First-principles data

With N12, we obtain for monoclinic LaIn2BiTe4 (P2/m, monoclinic) an atomic volume of 35.1 Å³ per atom.

With SevenNet-l3i5 (machine-learned potential), we obtain for Zr12AlGaO2 (R-3) an atomic volume of 20.1 Å³ per atom.

Calculations on MnFe3Pd3Ni (Pmm2) with DFT (r2SCAN) yield an atomic volume of 13.4 Å³ per atom.

Calculations on orthorhombic ordered Mg0.4Cd0.2Hg0.4Te (F222, orthorhombic) with DFT (r2SCAN) yield an atomic volume of 34.7 Å³ per atom.

Calculations on monoclinic BiSbSe3 (P2_1/m, monoclinic) with DFT (PBEsol) yield an atomic volume of 29.3 Å³ per atom.

Calculations on spinel Si3N4 (+1.5% (111) biaxial strain) with DFT (r2SCAN) yield an atomic volume of 8.5 Å³ per atom. In experiments on unstrained Si3N4 (P63/m), the volume is 10.39 Å³/atom (200 K, diffraction).

Calculations on tetragonal TiCo5Ge4 (P4/mmm, tetragonal) with DFT (PBEsol) yield an atomic volume of 12.1 Å³ per atom.

Calculations on orthorhombic CS2 (Cmce, orthorhombic) (at p = 4 GPa) with r2SCAN+rVV10 yield an atomic volume of 19.7 Å³ per atom.

With MACE-MPA-0 (machine-learned potential), we obtain for tetragonal ordered Mg0.2Cd0.4Zn0.4O (I-4m2, tetragonal) an atomic volume of 14.1 Å³ per atom.

With DFT (PBEsol), we obtain for trigonal Ti2W7 (P-3m1, trigonal) an atomic volume of 15.5 Å³ per atom.

Calculations on tetragonal Nb7Mo (P4/mmm, tetragonal) with PET-MAD-S 1.6 (machine-learned potential) yield an atomic volume of 17.9 Å³ per atom.

With DFT (r2SCAN), we obtain for orthorhombic Y4S3O4 (Amm2, orthorhombic) (at p = 3 GPa) an atomic volume of 16.4 Å³ per atom.